First-principles data

Crystal  Space group  Case  Method  Remark  Result  lab value
B1 Ga1 N4 Sc2  Pm  -  DFT (LDA)  -  harmonic average of the effective mass of holes over crystal directions 1.101 m_0  -
Mg2 O6 Si1 Sn1  R3  uniaxially strained by +3% along [0001]  DFT-r2SCAN  doubtful  harmonic average of the effective mass of holes over crystal directions 2.041 m_0  -
tantalum(V) nitride  Imm2  -  GLLB-SC  -  harmonic average of the effective mass of holes over crystal directions 0.749 m_0  -
Ba1 O8 P2 Sn1  C2/m  uniaxially strained by +0.8% along [001]  DFT-PBE  doubtful  harmonic average of the effective mass of holes over crystal directions 2.455 m_0  -
Cd1 Se5 Zn4  I-4m2  -3% (100) biaxial strain, out-of-plane dimension fixed  DFT-PBEsol  -  harmonic average of the effective mass of holes over crystal directions 0.225 m_0; strain energy per atom 21.49 meV atom⁻¹; average in-plane stress (tensile positive) -4.961 GPa  -
titanium(IV) chloride  P2/c  at the lattice parameters of HfCl4  r2SCAN+D3(BJ)  doubtful  harmonic average of the effective mass of holes over crystal directions 2.228 m_0  -
thortveitite-type zinc pyrophosphate  -  -  DFT-PBE  -  harmonic average of the effective mass of holes over crystal directions 1.422 m_0  -
zirconium diselenide  Pca21  -  DFT-PBEsol  -  harmonic average of the effective mass of holes over crystal directions 0.268 m_0  -
Ca2 O6 Ti1 Zr1  R3m  -  DFT-PBEsol  -  harmonic average of the effective mass of holes over crystal directions 1.391 m_0; E − E(P4/mmm) -47.24 meV atom⁻¹  -
K1 La1 O6 Ti2  Amm2  +3.38% shear deformation between [100] and [001]  PBEsol+U  -  harmonic average of the effective mass of holes over crystal directions 1.253 m_0  -
titanium dioxide  Fd-3m  (001) biaxial strain, ε = +2.4%  GFN1-xTB (tight binding)  doubtful  harmonic average of the effective mass of holes over crystal directions 2.291 m_0  unstrained TiO2 (anatase, I41/amd): hole mass = 0.8 m_e (298 K)
Al1 Ga2 Lu1 O6  R3  -  WC  -  harmonic average of the effective mass of holes over crystal directions 1.940 m_0  -
Ge1 N2 O1 Si1  Cc  (010) biaxial strain, ε = +1.5%  DFT (LDA)  -  harmonic average of the effective mass of holes over crystal directions 3.515 m_0  -
cubic BaTiO3  Pm-3m  -  WC  doubtful  harmonic average of the effective mass of holes over crystal directions 1.101 m_0  -
ZrMo2O8  -  sheet, +1% biaxial strain in its plane  DFT-r2SCAN  doubtful  harmonic average of the effective mass of holes over crystal directions 5.775 m_0  -
SnGeO2  Aem2  -  DFT (LDA)  -  harmonic average of the effective mass of holes over crystal directions 1.079 m_0  -
Ba1 O2 Sn1  R3m  -  DFT-r2SCAN  -  harmonic average of the effective mass of holes over crystal directions 1.101 m_0  -
Al1 Lu2 O6 Y1  I4/m  -  DFT-PBE  doubtful  harmonic average of the effective mass of holes over crystal directions 1.826 m_0  -
rock salt strontium sulfide  Fm-3m  -  TPSS  -  harmonic average of the effective mass of holes over crystal directions 0.542 m_0  -
Ca1 F1 N1 Sr1  R3m  -  DFT-PBEsol  doubtful  harmonic average of the effective mass of holes over crystal directions 2.748 m_0  -
YSc2InN4  Cm  +1.5% uniaxial strain along [100], other dimensions held  DFT-PBEsol  -  harmonic average of the effective mass of holes over crystal directions 0.416 m_0; strain energy per atom 2.913 meV atom⁻¹; longitudinal stress in uniaxial tension (+) or compression (−) 5.284 GPa  -
Ba2 O6 Ti1 Zr1  Fm-3m  +1.5% [110] uniaxial strain, lateral dimensions fixed  DFT-r2SCAN  -  harmonic average of the effective mass of holes over crystal directions 1.261 m_0; strain energy per atom 2.991 meV atom⁻¹; longitudinal stress in uniaxial tension (+) or compression (−) 4.556 GPa  -
Rb3Ca2Cl7  I4/mmm  +2% biaxial strain in the (110) plane  r2SCAN+rVV10  -  harmonic average of the effective mass of holes over crystal directions 2.283 m_0  -
Al2 Ga1 In1 N4  P-42m  uniaxially strained by +1.6% along [001]  WC  -  harmonic average of the effective mass of holes over crystal directions 0.477 m_0  -
In2Ga6TeSe7  P3m1  -  r2SCAN+rVV10  -  harmonic average of the effective mass of holes over crystal directions 0.223 m_0  -
strontium lanthanum gallate  I4mm  (110) biaxial strain, ε = -0.75%  vdW-DF-cx  doubtful  harmonic average of the effective mass of holes over crystal directions 2.232 m_0  -
Be2 Cd1 N2  P-3m1  at the lattice parameters of MgBe2N2  WC  -  harmonic average of the effective mass of holes over crystal directions 0.565 m_0  -
N2 O1 Ti1 Zr1  Cm  under 5 GPa pressure  DFT-PBEsol  -  harmonic average of the effective mass of holes over crystal directions 0.842 m_0  -
Hf1 Se8 Zr3  Amm2  -  DFT-PBE  -  harmonic average of the effective mass of holes over crystal directions 0.257 m_0  -
cadmium thiogallate  Fd-3m  -  DFT-PBEsol  -  harmonic average of the effective mass of holes over crystal directions 0.664 m_0  CdGa2S4 (I-4): hole mass = 0.59 m_e (single crystal, 10 K, analysis of measured exciton spectra)
F12 Ga1 Rb4 V1  P-3m1  -  DFT-PBE  doubtful  harmonic average of the effective mass of holes over crystal directions 6.763 m_0  -
LaScBr4Cl2  Pm  +1.5% uniaxial strain along [001], other dimensions held  DFT-PBEsol  doubtful: it relaxed to a cell whose proportions differ from the given one's by over 8%  harmonic average of the effective mass of holes over crystal directions 1.741 m_0; strain energy per atom 0.212 meV atom⁻¹; longitudinal stress in uniaxial tension (+) or compression (−) 0.146 GPa  -